Calculated properties

## rhombohedral ordered Al<sub>0.5</sub>In<sub>0.5</sub>GaS<sub>3</sub> (R3), -1.5% axial strain in the [11-20] direction
GW (G0W0 from PBEsol) results
theoretical energy band gap: 1.97 eV

## MoTe2 (P21/m), +3% biaxial strain in the (001) plane
r²SCAN+rVV10 results
electronic DOS in a window of about ±0.4 eV centered on the Fermi energy: 0.359 states/eV per atom
elastic strain energy: 18.30 meV per atom
mean in-plane normal stress in the tension-positive convention: 3.823 GPa

## ordered W<sub>0.5</sub>Mo<sub>0.5</sub>Te<sub>2</sub>, sheet, strained -0.8% along both in-plane axes
HSE06@PBE results
CBM depth below vacuum: 3.31 eV

## CrTi6C4Nb (P-6m2)
r²SCAN results
electronic DOS in a window of about ±0.4 eV centered on the Fermi energy: 0.467 states/eV per atom
spin polarisation of the electronic states near the Fermi level: 2.00 %
highest spin moment of any atom: 3.289 Bohr magnetons

## trigonal MnCrSe<sub>2</sub> (P-3m1), at a pressure of 2.5 GPa
PBE results
remark: not the ground state
magnetic moment per atom: 1.83 μ_B/atom

## Ga2MoO6 (P42/mnm)
PBE results
unit-cell edge length a: 4.643 angstrom
unit-cell parameter c: 8.942 angstrom
ρ: 5.710 g/cm³
average nearest-neighbor distance: 1.937 angstrom

## cubic Pb<sub>2</sub>AgAu (Fm-3m)
PBEsol results
elastic tensor component C<sub>44</sub>: 14.77 GPa
Voigt-Reuss-Hill Poisson ratio ν<sub>VRH</sub>: 0.441

## Ga3AlN4 (Pm)
PBE results
hole effective mass m<sub>h</sub>* harmonically averaged over directions: 0.565 m_0

## tetragonal SnZnMg<sub>6</sub> (P4/mmm)
LDA results
heat of formation: -0.04 eV/atom

## SnO, sheet, -2% biaxial strain in its plane
PBE results
theoretical direct gap E<sub>g</sub>,dir: 3.310 eV

## Co4N (Pm-3m), on the lattice of Mn4N
r²SCAN results
electronic DOS in a window of about ±0.2 eV centered on the Fermi energy: 1.218 states/eV per atom
spin polarisation of the electronic states near the Fermi level: -90.05 %
elastic tensor component C<sub>11</sub>: 106.1 GPa
elastic tensor component C<sub>12</sub>: 31.44 GPa
elastic tensor component C<sub>44</sub>: -28.66 GPa
highest spin moment of any atom: 2.118 Bohr magnetons
measured: Co4N (Pm-3m): ordered moment = 1.75 μB (film, for Co, 17 K, polarised neutron reflectivity at 0.5 T)

## cubic Cs3AlF6 (Fm-3m), -1% uniaxial strain along [110]
PBE0@PBE results
theoretical direct gap E<sub>g</sub>,dir: 9.605 eV

## tetragonal ordered Cd<sub>0.5</sub>Hg<sub>0.5</sub>Se (P-4m2), at a pressure of 2 GPa
LDA results
unit-cell edge length a: 4.234 angstrom
unit-cell parameter c: 5.963 angstrom
ρ: 7.316 g/cm³
average nearest-neighbor distance: 2.584 angstrom
shortest Cd–neighbor distance in the first coordination shell: 2.578 angstrom
longest Cd–neighbour distance in the first coordination sphere: 2.578 angstrom

## tetragonal lanthanum niobate (P-4m2)
AM05 results
atomic volume: 12.4 Å³/atom
measured: LaNbO4 (C2/c): volume = 13.95 Å³/atom (diffraction)

## diamond (carbon)
PBEsol results
theoretical direct gap E<sub>g</sub>,dir: 5.538 eV
measured: smallest direct gap = 7.4 eV (diamond, 300 K)

## hexagonal ordered AlSe<sub>0.5</sub>S<sub>0.5</sub> (P-6m2)
PBE+D3(BJ) results
remark: without LO-TO splitting
highest Γ-point phonon frequency: 483 cm⁻¹